Simulation summary

Calculations on Ti-site Hf in TiCoNi2Al4 (P4/mmm) (on 1 of 4 sublattice sites) with PET-MAD-S 1.6 (machine-learned potential) yield a ΔE_sub of 0.4 eV.

Calculations on Mn2Rh4AlSi (P4/mmm) with PBEsol+DMFT yield a largest paramagnetic-state d-shell local moment at long times of 3.888 μB and an instantaneous d-shell moment (maximum over sites) of 4.001 μB.

With DFT-PBEsol, we obtain for the (101) surface of BaFe2Si2 (I4/mmm) (11.4 Å film) a γ_surf of 1.5 J/m2.

Calculations on CsAuTe (Pmma) with DFT (r2SCAN) yield a V/N of 41 A^3/atom. Experimentally, it has a volume of 39.55 Å³/atom (diffraction).

With r2SCAN+D3(BJ), we obtain for a sheet of CdAt2 (R-3m) (2 layers thick) a cleavage energy of 0.2 J/m2.

Calculations on NiCu3(110) (P4/mmm) (3.5 Å thick film) with DFT-PBEsol yield a total magnetic moment per atom of 0.1 μB/atom.

Calculations on neutral Se on the In site in ordered InTe0.5Se0.5 (R-3m) (28-atom cell, chemical potentials of the pure elements) with DFT (r2SCAN) yield a formation energy of 1.0 eV.

Calculations on TlFeF6 (R-3) with GW (G₀W₀@HSE06) yield a calculated widest DOS gap near the Fermi level E_F of 6.083 eV and a calculated gap between the highest occupied and lowest unoccupied levels of 6.083 eV.

Calculations on Sc3Ni4Ge2Si2 (Immm) with hybrid DFT (HSE06) yield a density of states within about 0.4 eV of the Fermi energy of 0.312 states/eV per atom.

With LAK, we obtain for neutral C on the N site in Nb2CN (P-6m2) (32-atom cell, chemical potentials of the pure elements) (remark: doubtful: it includes the strain energy of another functional's geometry) a formation energy of 1.6 eV.

With HISS, we obtain for Pd-site vanadium in MoSi2-type Ti2Pd (I4/mmm) (on 1 of 9 sublattice sites) a density of states within about 0.4 eV of the Fermi energy of 0.487 states/eV per atom, a spin polarization ratio near the Fermi energy of 1.26 %, a net magnetic moment of the simulation cell (spin only) of 3.398 μB and a maximum site-projected spin moment of 2.627 μB.

With DFT-PBEsol, we obtain for neutral Ir on the Cu site (next to 11 Cu and 1 Ir) in IrCu8 (I4/mmm) (in the iridium-rich limit, using a cell of 27 atoms) a formation energy of 0.7 eV.

Calculations on RbSc5Te4Se4 (Cm) with PET-OMat-S (machine-learned potential) yield an enthalpy of formation of -1.5 eV atom⁻¹.

With WC, we obtain for WRu2(001) (I41/amd) (17.6 Å thick film) a calculated bandgap energy of 0.0 eV.

Calculations on NiAs-type titanium monoselenide (P63/mmc) with hybrid DFT (HSE06) yield a density of states within about 0.4 eV of the Fermi energy of 0.406 states/eV per atom.

Calculations on Cu8In (I4/mmm) with DFT (r2SCAN) yield a density of states within about 0.2 eV of the Fermi energy of 0.304 states/eV per atom.

Calculations on a (100) film of BaPdSn3 (roughly 10 Å in thickness, outermost Pd sites occupied by Ni) with DFT (r2SCAN) (remark: doubtful) yield a density of states within about 0.2 eV of the Fermi energy of 0.501 states/eV per atom.

With DFT-PBEsol, we obtain for RbLiWO4 (I-4) a V/N of 19 A^3/atom.

With DFT-PBEsol, we obtain for a (100) film of TaNb8 (roughly 10 Å in thickness, outermost Nb sites occupied by Cr) a total magnetic moment per atom of 0.7 μB/atom.

With BEEF-vdW, we obtain for W2Sn2Te3S5 (P1) (remark: doubtful: it includes the strain energy of another functional's geometry) an enthalpy of formation of -0.2 eV atom⁻¹.

Calculations on a (100) film of Ba2OHI (about 12 Å thick (on the ordered crystal's own axes), with Sr for the outermost Ba) with sX-LDA yield an E_vac − E_CBM of 1.7 eV.

Calculations on molybdenum diphosphide(100) (Cmc21) (4.7 Å thick film) with DFT (r2SCAN) yield a mean nearest-neighbor separation of 2.241 Å, a slab thickness between the outermost nuclei of 3.200 Å and a shortest nearest-neighbor distance of 2.154 Å.

Calculations on the (110) surface of MgY5Sc4 (P4/mmm) (4.9 Å film) with DFT-PBEsol yield an E_vac − E_F of 2.9 eV.

With HSE12s, we obtain for V2CoPd(110) (P4/mmm) (5.5 Å thick film) a density of states within about 0.2 eV of the Fermi energy of 0.606 states/eV per atom.

Calculations on 1T-chromium ditelluride with DFT (r2SCAN) yield a density of states within about 0.4 eV of the Fermi energy of 0.443 states/eV per atom, a spin polarization ratio near the Fermi energy of 32.21 % and a maximum site-projected spin moment of 3.068 μB.

With DFT-PBEsol, we obtain for Sc5Sb4S (I4/mmm) an enthalpy of formation of -1.2 eV atom⁻¹.

Calculations on In2CrAlO6 (R3) with DFT (LDA) yield a total magnetic moment per atom of 0.3 μB/atom.

With r2SCAN+SOC, we obtain for C-site P (site 1 of 2) in Nb4AlC3 (P63/mmc) (4.17% P substitution) a density of states within about 0.4 eV of the Fermi energy of 0.331 states/eV per atom.

With r2SCAN+SOC, we obtain for Sc3Ta2NbC6(010) (C2/m) (9.5 Å thick film) a density of states within about 0.2 eV of the Fermi energy of 0.168 states/eV per atom.

Calculations on a neutral Cl vacancy in CaTlSbCl6 (P312) (27-atom host supercell) with DFT (r2SCAN) yield a net magnetic moment of the simulation cell (spin only) of 0.999 μB and a maximum site-projected spin moment of 0.354 μB.

With DFT (r2SCAN), we obtain for C-site N (site 2 of 2) in Si8C7Ge (F-43m) (on 1 of 28 sublattice sites) (remark: doubtful) a ΔE_sub of -0.2 eV.

With DFT (r2SCAN), we obtain for a neutral Zn vacancy (site 3 of 4) in Mg3IrZn8 (P3m1) (36-atom host supercell) an average outward relaxation of the first-neighbor shell around the defect of -0.068 Å and a largest atomic shift in the host crystal of 0.514 Å.